First-principles data

Q: What does HSE06 hybrid DFT give for diamond cubic Si(111) surface [#227] (6.3 Å thick hydrogen-passivated film)?
A: The electron affinity is 3.22 eV.

Q: What does AM05 give for rhombohedral Ga₃B₂As₄Sb(11-20) surface [#160] (3.9 Å thin film)?
A: The electron affinity is 3.77 eV.

Task: estimate the HSE06 hybrid DFT result for zinc-blende CdO(110) surface (5.4 Å thin film).
Answer: electron affinity 4.43 eV

Q: What does HSE06@PBE give for a neutral missing sulfur atom (3-fold site) in a sheet of Sb₄S₃Te₃ (supercell of 20 atoms)?
A: The electron affinity is 4.35 eV.

Task: estimate the MS2 result for orthorhombic FeTeSe(100) surface [#31] (9.4 Å thin film) (remark: doubtful).
Answer: electron affinity 4.86 eV

Q: What does PBE0@PBE give for orthorhombic RbYCdAs₂(010) surface [#36] (7.5 Å thin film)?
A: The electron affinity is 2.37 eV.

Task: estimate the DFT (PBEsol) result for a two-dimensional crystal of Si₂Ge₂H (H → F in the outermost H layer).
Answer: electron affinity 6.42 eV

Q: What does DFT (PBE) give for the (11-20) surface of Zn2SeS [P3m1] (3.9 Å film)?
A: The electron affinity is 2.51 eV.

Task: estimate the PBE0@PBE result for the (001) surface of YNbO4 [P2/c] (7.9 Å film).
Answer: electron affinity 2.45 eV

Task: estimate the r2SCAN meta-GGA result for the (001) surface plane of moganite (SiO₂) [#15] (13.7 Å thin film).
Answer: electron affinity 4.38 eV
Experimentally, SiO2 (phase not stated) has an electron affinity of 0.9 eV.

Q: What does DFT (PBEsol) give for a two-dimensional crystal of Ga₂TeSe (remark: doubtful)?
A: The electron affinity is 3.83 eV.

Q: What does DFT (PBE) give for rhombohedral Ga₂Al₃As₄Sb(11-20) surface [#160] (6.2 Å thin film)?
A: The electron affinity is 4.84 eV.

Task: estimate the DFT (PBE) result for the (10-10) surface of wurtzite GaN [P63mc] (11.2 Å film).
Answer: electron affinity 4.19 eV
As measured, the (10-10) surface of GaN (P63mc) has an electron affinity of 4.06 eV ((10-10) face, scanning tunnelling spectroscopy in vacuum).

Q: What does DFT (PBE) give for a two-dimensional crystal of InTeI?
A: The electron affinity is 4.17 eV.

Task: estimate the HSE06@PBE result for a sheet of orthorhombic GeS [Pnma] (2 layers).
Answer: electron affinity 3.21 eV
Experiment gives GeS (Pnma) an electron affinity of 4.11 eV (photoemission ionisation energy minus band gap).

Q: What does PBE0@PBE give for a two-dimensional crystal of monoclinic In₂SeS [#8] (2-layer-thick film) (remark: doubtful)?
A: The electron affinity is 4.06 eV.

Task: estimate the HSE06@PBE result for the (010) surface of GaAl2PAs2 [Imm2] (12.0 Å film).
Answer: electron affinity 3.87 eV

Task: estimate the HSE06 hybrid DFT result for trigonal ScCu₂GaO₄(11-20) surface [#164] (7.7 Å thin film).
Answer: electron affinity 2.63 eV

Task: estimate the DFT-LDA result for rock-salt MgO(110) surface (19.3 Å thin film).
Answer: electron affinity 2.87 eV
In the lab, MgO (Fm-3m) shows an electron affinity of 1.2 eV.

Q: What does HSEsol give for the (0001) surface of ScInO3 [R-3] (9.6 Å film)?
A: The electron affinity is 2.97 eV.

Q: What does DFT (PBE) give for monoclinic AlIn₅As₆(010) surface [#8] (12.7 Å thin film)?
A: The electron affinity is 4.13 eV.

Task: estimate the DFT (PBEsol) result for tetragonal ZrOSe(100) surface [#129] (5.5 Å thin film).
Answer: electron affinity 4.02 eV

Q: What does DFT (PBE) give for monoclinic SnGeO₄(010) surface [#14] (5.0 Å thin film)?
A: The electron affinity is 6.33 eV.

Task: estimate the LAK result for orthorhombic HgGeSe₂(100) surface [#31] (9.8 Å thin film).
Answer: electron affinity 5.03 eV

Task: estimate the rev-vdW-DF2 result for trirutile ZnSb₂O₆(100) surface (7.0 Å thin film).
Answer: electron affinity 6.90 eV

Task: estimate the HSE06@PBE result for tetragonal Ga₂AlPAs₂(100) surface [#119] (5.9 Å thin film).
Answer: electron affinity 4.76 eV

Task: estimate the DFT (PBEsol) result for rhombohedral B₂NP(11-20) surface [#160] (5.8 Å thin film).
Answer: electron affinity 4.27 eV

Task: estimate the DFT (PBEsol) result for monoclinic Mg₄ZnO₅(100) surface [#12] (17.2 Å thin film).
Answer: electron affinity 4.09 eV

Q: What does HSE06@PBE give for the (0001) surface of β-Si3N4 [P63/m] (4.4 Å film)?
A: The electron affinity is 4.15 eV.
Measurements on Si3N4 (amorphous) find an electron affinity of 2.1 eV.

Task: estimate the HSE06@PBE result for beta-NaFeO2-type ZnGeN₂(100) surface (10.8 Å thin film).
Answer: electron affinity 4.01 eV

Task: estimate the HSE06 hybrid DFT result for the (110) surface of rock-salt NaBr [Fm-3m] (10.5 Å film).
Answer: electron affinity 1.95 eV
Experimentally, NaBr (Fm-3m) has an electron affinity of 0.4 eV (experimental parameter quoted from the review by Poole et al.).

Task: estimate the HSE06 hybrid DFT result for a two-dimensional crystal of monoclinic SnSSe [#12] (2-layer-thick film).
Answer: electron affinity 5.10 eV